Computed values

compound & space group & theory & result \\
\hline
BaSiN2 & Cmce & r2SCAN+U ΔSCF, scaled to measurement & energy of Ce³⁺'s lowest 4f-5d absorption 3.11 eV; energy of Ce³⁺'s 5d-4f emission 2.38 eV \\
Ca3 Cl8 Na2 & R$\bar{3}$m & PBEsol ΔSCF, scaled to measurement & energy of Ce³⁺'s lowest 4f-5d absorption 3.61 eV; energy of Ce³⁺'s 5d-4f emission 3.41 eV \\
Ba2 O6 Sr1 Te1 & R$\bar{3}$ & r2SCAN+U ΔSCF, scaled to measurement & energy of Ce³⁺'s lowest 4f-5d absorption 3.35 eV \\
Al1 N3 Si1 Sr1 & P2$_{1}$ & r2SCAN+U ΔSCF, scaled to measurement & energy of Ce³⁺'s lowest 4f-5d absorption 2.89 eV; energy of Ce³⁺'s 5d-4f emission 2.53 eV \\
KCaI3 & Cmcm & PBEsol ΔSCF, scaled to measurement & energy of Ce³⁺'s lowest 4f-5d absorption 3.32 eV; energy of Ce³⁺'s 5d-4f emission 3.16 eV \\
Gd3AlO6 & Cmc21 & r2SCAN+U ΔSCF, scaled to measurement & energy of Ce³⁺'s lowest 4f-5d absorption 2.97 eV \\